First-principles data

- triclinic P<sub>2</sub>TeO<sub>7</sub> [P-1]: HSE high-frequency relative permittivity 3.03, refr. index 1.74, birefringence Δn 0.157, sub-gap reflectivity R 0.073, electronic polarisability 13.1 Å³ per formula unit
- orthorhombic LaO(NO<sub>3</sub>) (lanthanum oxynitrate) [Pcca]: HSE high-frequency relative permittivity 3.28, refr. index 1.81, birefringence Δn 0.044, sub-gap reflectivity R 0.083, electronic polarisability 7.88 Å³ per formula unit
- Th2S5 [Pbcn]: HSE high-frequency relative permittivity 9.26, refr. index 3.04, birefringence Δn 0.447, sub-gap reflectivity R 0.255, electronic polarisability 26.3 Å³ per formula unit
- VO2(M1) [P21/c]: PBEsol+U (remark: has imaginary modes) high-frequency relative permittivity 11.1, refr. index 3.32, birefringence Δn 0.235, sub-gap reflectivity R 0.289, electronic polarisability 5.41 Å³ per formula unit, highest polar LO phonon frequency 769 1/cm [measured: electronic permittivity 12 (295 K, infrared micro-transmission), refractive index 2.51 (at 630 nm)]